Volume, by material and method

### NaC10NF14 (P-1)
| source | value | notes |
|---|---|---|
| expt. | 11.76 Å³/atom | 100 K, diffraction |
| r²SCAN+rVV10 | 11.2 Å³/atom | calculated |
| DFT-r2SCAN | 12.05 Å³/atom | calculated |

### C8H18N4O6 (P21/c)
| source | value | notes |
|---|---|---|
| expt. | 9.10 Å³/atom | 300 K, diffraction |
| expt. | 8.67 Å³/atom | 100 K, diffraction |
| r²SCAN+rVV10 | 7.962 Å³/atom | calculated |
| rVV10 | 8.151 Å³/atom | calculated |
| r²SCAN+D3(BJ) | 8.077 Å³/atom | calculated |
| PET-OMAD-S+D3(BJ) (machine-learned potential) | 8.039 Å³/atom | calculated |

### L21 Ni2VGa
| source | value | notes |
|---|---|---|
| expt. | 12.23 Å³/atom | diffraction |
| PET-OMat-S (machine-learned potential) | 12.14 Å³/atom | calculated |
| DFT-PBE | 12.22 Å³/atom | calculated |
| DFT-PBEsol | 11.72 Å³/atom | calculated |
| HSEsol | 11.6 Å³/atom | calculated |
| PBE0 | 11.84 Å³/atom | calculated |
| DFT (LDA) | 11.35 Å³/atom | calculated |
| BLYP | 12.76 Å³/atom | calculated |
| SevenNet-0 (machine-learned potential) | 12.2 Å³/atom | calculated |

### orthorhombic tridymite (SiO2) (C2221)
| source | value | notes |
|---|---|---|
| expt. | 15.08 Å³/atom | diffraction |
| DFT-r2SCAN | 14.9 Å³/atom | calculated |
| PW91 | 15.62 Å³/atom | calculated |
| DFT (LDA) | 13.2 Å³/atom | calculated |
| DFT-HSE06 | 15.5 Å³/atom | calculated |
| DFT-PBE | 15.7 Å³/atom | calculated |
| Tersoff (force field) | 15.7 Å³/atom | calculated |
| PBEsol+D3 | 13.34 Å³/atom | calculated |
| PET-OMat-S (machine-learned potential) | 15.62 Å³/atom | calculated |

### SiC4N4H10 (P21)
| source | value | notes |
|---|---|---|
| expt. | 10.52 Å³/atom | 133 K, diffraction |
| DFT-r2SCAN | 10.87 Å³/atom | calculated |
| r²SCAN+rVV10 | 9.87 Å³/atom | calculated |

### YPd2Sn (Fm-3m)
| source | value | notes |
|---|---|---|
| expt. | 18.81 Å³/atom | diffraction |
| expt. | 18.96 Å³/atom | diffraction |
| DFT (LDA) | 18.21 Å³/atom | calculated |
| r²SCAN+rVV10 | 18.98 Å³/atom | calculated |
| HSEsol | 18.66 Å³/atom | calculated |
| DFT-PBE | 19.65 Å³/atom | calculated |
| SOGGA | 18.54 Å³/atom | calculated |
| DFT-r2SCAN | 19.24 Å³/atom | calculated |
| DFT-PBEsol | 18.74 Å³/atom | calculated |
| DFT-HSE06 | 19.24 Å³/atom | calculated |

### K3Mo2Br9 (P63/m)
| source | value | notes |
|---|---|---|
| expt. | 30.41 Å³/atom | diffraction |
| r²SCAN+U+rVV10 | 31.29 Å³/atom | calculated |
| r²SCAN+rVV10 | 30.01 Å³/atom | calculated |

### Ag3AsSe3 (R3c)
| source | value | notes |
|---|---|---|
| expt. | 23.06 Å³/atom | diffraction |
| MACE-MPA-0 (machine-learned potential) | 25.3 Å³/atom | calculated |
| PET-OMAD-S (machine-learned potential) | 22.22 Å³/atom | calculated |
| PET-OMat-S+D3(BJ) (machine-learned potential) | 22.14 Å³/atom | calculated |
| DFT-PBEsol | 22.24 Å³/atom | calculated |
| SevenNet-l3i5 (machine-learned potential) | 24.89 Å³/atom | calculated |
| SCAN | 23.6 Å³/atom | calculated |
| DFT-r2SCAN | 23.91 Å³/atom | calculated |
| DFT-PBE | 25.04 Å³/atom | calculated |

### C4H4N6O7 (P-1)
| source | value | notes |
|---|---|---|
| expt. | 11.13 Å³/atom | 100 K, diffraction |
| r²SCAN+rVV10 | 10.69 Å³/atom | calculated |

### SmMnO3 (Pnma)
| source | value | notes |
|---|---|---|
| expt. | 11.78 Å³/atom | diffraction |
| r²SCAN+U | 11.81 Å³/atom | calculated |
| DFT-r2SCAN | 11.71 Å³/atom | calculated |
| PBE+U | 12.19 Å³/atom | calculated |

### C9H9Br2CuN2 (C2/m)
| source | value | notes |
|---|---|---|
| expt. | 11.66 Å³/atom | 293 K, diffraction |
| r²SCAN+rVV10 | 11.11 Å³/atom | calculated |

### KSbO3-type Bi3Ru3O11
| source | value | notes |
|---|---|---|
| expt. | 11.84 Å³/atom | diffraction |
| DFT-r2SCAN | 11.87 Å³/atom | calculated |